r²SCAN+SOC run on WC-type TaC (remark: doubtful: it includes the strain energy of another functional's geometry) finished: formation energy = -0.30 eV per atom; vs measured: TaC (Fm-3m): formation enthalpy = -0.7442 eV/atom (298 K)
PBEsol run on In₂GaAs₂Sb (space group Imm2) finished: formation energy = -0.18 eV per atom
PBE run on ordered InSe₀.₅S₀.₅ (space group Pmn2₁) finished: formation energy = -0.50 eV per atom
LAK run on GeBiSbTe₄ (space group R3m), two-dimensional structure, 1 layer (remark: doubtful: it includes the strain energy of another functional's geometry) finished: formation energy = -0.01 eV per atom
PBEsol run on CdSnPAs (space group R3m) finished: formation energy = 0.01 eV per atom
r²SCAN run on indium gallium phosphide In₅GaP₆ (space group P3m1) (remark: doubtful: it includes the strain energy of another functional's geometry) finished: formation energy = -0.38 eV per atom
PBE run on CsRbSnBr₂Cl₄ (space group I4̄m2) finished: formation energy = -1.48 eV per atom
r²SCAN run on Sn2GeTe3Se3, sheet (remark: doubtful: it includes the strain energy of another functional's geometry) finished: formation energy = -0.13 eV per atom
PET-OMAD-S (machine-learned potential) run on titanium sulfide TiS₂ (space group P3̄m1) (remark: doubtful: it includes the strain energy of another functional's geometry) finished: formation energy = -1.37 eV per atom; vs measured: formation enthalpy = -407 kJ/mol (powder, thermochemical tables of Kubaschewski et al.)
PBE run on niobium antimonide Nb₅Sb₄ (space group I4/m) finished: formation energy = -0.30 eV per atom
RPBE run on WTeMo₂O₁₂ (space group P4) finished: formation energy = -1.53 eV per atom
PBE run on zinc-blende CuCl (space group F4̄3m) finished: formation energy = -0.42 eV per atom; vs measured: formation enthalpy = -137.2 kJ/mol (nantokite, 298 K)
PBE+D3(BJ) run on Nb₂SeS₃Br₄ (space group Cm) finished: formation energy = -0.99 eV per atom
r²SCAN run on Cu₂In₂SSe₃ (space group C2) (remark: doubtful: it includes the strain energy of another functional's geometry) finished: formation energy = -0.58 eV per atom
LDA run on hafnium cobalt ruthenium boride Hf₃Co₂RuB₃ (space group Amm2) finished: formation energy = -0.80 eV per atom
r²SCAN run on titanium tin oxide TiSn₃O₈ (space group R3̄) (remark: doubtful: it includes the strain energy of another functional's geometry) finished: formation energy = -2.13 eV per atom
AM05 run on Be3La2As4 (space group P-6m2) (remark: doubtful: it includes the strain energy of another functional's geometry) finished: formation energy = -0.52 eV per atom
PET-MAD-S 1.6 (machine-learned potential) run on yttrium silver silicide YAgSi (space group P6̄2m) finished: formation energy = -0.65 eV per atom
PW91 run on HgPb₂Sn intermetallic (space group Cm) (remark: doubtful: it includes the strain energy of another functional's geometry) finished: formation energy = 0.05 eV per atom
PBEsol+D3(BJ) run on Bi4AsTe4Br (space group C2/m) finished: formation energy = -0.25 eV per atom
PW91 run on Rb2Au2IBr5 (space group P1) (remark: doubtful: it includes the strain energy of another functional's geometry) finished: formation energy = -0.93 eV per atom
vdW-DF-C09 run on AlVSe2Te2 (space group Pm) (remark: doubtful: it includes the strain energy of another functional's geometry) finished: formation energy = -0.48 eV per atom
PBEsol run on InAl₃AsSb₃ (space group R3m) finished: formation energy = -0.13 eV per atom
TPSS run on ordered Sn₀.₁₂₅Si₀.₈₇₅C (space group R3m) (remark: doubtful: it includes the strain energy of another functional's geometry) finished: formation energy = -0.16 eV per atom
PET-MAD-S 1.6 (machine-learned potential) run on Ga₂Al₃Sb₄As (space group R3m) finished: formation energy = -0.30 eV per atom
PET-OMat-S (machine-learned potential) run on TiVN2 (space group P4/mmm) finished: formation energy = -1.39 eV per atom
PBE+D3 run on ε-Ag₃Sn (space group Pmmn) (remark: doubtful: it includes the strain energy of another functional's geometry) finished: formation energy = -0.01 eV per atom; vs measured: formation enthalpy = -18.8 kJ/mol (extrapolated from measurements at 327 to 427 K, at 298 K, by electromotive force measurements)
PBE+D3(BJ) run on MgSn5O6 (space group Pm) finished: formation energy = -1.52 eV per atom
r²SCAN+D3(BJ) run on Bi₄S₄ICl₃ (space group Pm) finished: formation energy = -0.78 eV per atom
PBE+D3(BJ) run on Cd₃Hg₃S₃Te₂Se (space group P31m) (remark: doubtful: it includes the strain energy of another functional's geometry) finished: formation energy = -0.33 eV per atom
PBE+D4 run on FeB-type LaSi (remark: doubtful: it includes the strain energy of another functional's geometry) finished: formation energy = -0.76 eV per atom; vs measured: formation enthalpy = -130 kJ/mol (298 K)
WC run on rock-salt ZrN (space group Fm3̄m) (remark: doubtful: it includes the strain energy of another functional's geometry) finished: formation energy = -1.95 eV per atom; vs measured: formation enthalpy = -365.5 kJ/mol (298 K)